Calculated properties

Pd5CoSi2 (space group Pmn21), double counting: fixed, bands: r2scan, kelvin: 600
functional: r2SCAN+DMFT at 600 K with a fixed double counting
magnetic-ion share of the DMFT DOS at the gap edge where that share is smaller (0 if gapless or if a wide band sets the gap): 0.00 %

Sr2Cu2O5 (space group Pbam)
functional: r2SCAN
bulk modulus B: 125 GPa

Sc5Co2Pd4Sn2Sb3 (space group I-4m2)
functional: r2SCAN
bulk modulus B: 108 GPa

Ga4As3P (space group I-42m)
functional: r2SCAN
theoretical band gap Eg: 1.3 eV
experimental value: Ga4As3P (alloy, F-43m): band gap = 1.72 eV (film, photoluminescence)

InBe2Si2N5 (space group P21)
functional: r2SCAN
theoretical band gap Eg: 1.4 eV

AgBa (space group R-3m), no spin
functional: r2SCAN
ΔEf: -0.2 eV atom⁻¹

LiF (space group Fm-3m)
functional: r2SCAN+rVV10
density ρ: 2.75 g/cm3
formation energy with respect to competing phases: -767 meV per atom
cohesive energy of the solid: 4.46 eV atom⁻¹
experimental value: density = 2.6 g/cm³ (single crystal, 293 K), cohesive energy = 4.42 eV per atom (NaCl type)

gallium mononitride
functional: HSE06
theoretical band gap Eg: 3.2 eV
experimental value: band gap = 3.34 eV